Lattice constant c, by material and method

1T-TaSe2 (P-3m1). In the lab it is 6.278 Å (powder XRD). Calculations give 6.285 Å with r²SCAN+D3(BJ), 6.306 Å with r²SCAN+rVV10, 6.146 Å with PBE+D3(BJ), 6.278 Å with rev-vdW-DF2 and 6.332 Å with rVV10.

TlF-I. Measurements give 6.123 Å (diffraction). Calculations give 6.124 Å with rev-vdW-DF2.

PrZnPO (R-3m). Measurements give 31.054 Å. Calculations give 30.52 Å with PBEsol.

BaBe2N2 (I4/mcm). Measurements give 8.394 Å (powder, Rietveld refinement). Calculations give 8.39 Å with HSE06, 8.267 Å with PBEsol and 8.433 Å with r2SCAN.